In experiments on SiC (phase not stated), the formation enthalpy is -65.3 kJ/mol (298 K, marked uncertain).
Task: estimate the PBE result for SiC [Pm].
Answer: energy of formation 0.46 eV/atom

Task: estimate the LDA result for an atomically thin sheet of WSSe [P-3m1] (thickness 1 layer) (remark: doubtful: it includes the strain energy of another functional's geometry).
Answer: energy of formation -0.75 eV/atom

Q: What does PET-OMat-S (machine-learned potential) give for an atomically thin sheet of TiSSe [P63mc] (thickness 1 layer) (remark: doubtful: it includes the strain energy of another functional's geometry)?
A: The energy of formation is -1.21 eV/atom.

Experiment gives CuSO4 (chalcocyanite, Pnma) a formation enthalpy of -184.36 kcal/mol.
Q: What does SevenNet-0 (machine-learned potential) give for CuSO4 [Cmcm]?
A: The energy of formation is -1.07 eV/atom.

Q: What does LDA give for CsTl3Sn2Cl12 [P-4m2] (remark: doubtful: it includes the strain energy of another functional's geometry)?
A: The energy of formation is -1.36 eV/atom.

When HfN (Fm-3m) is measured, the formation enthalpy is -373.6 kJ/mol (298 K, Kubaschewski thermochemical tables).
Task: estimate the RPBE result for rock-salt HfN [Fm-3m] (remark: doubtful: it includes the strain energy of another functional's geometry).
Answer: energy of formation -1.70 eV/atom

Q: What does PBE give for TiSi2C3 [P63mc]?
A: The energy of formation is -0.16 eV/atom.

Q: What does PBEsol give for InGa2Sb3 [I-4m2]?
A: The energy of formation is -0.09 eV/atom.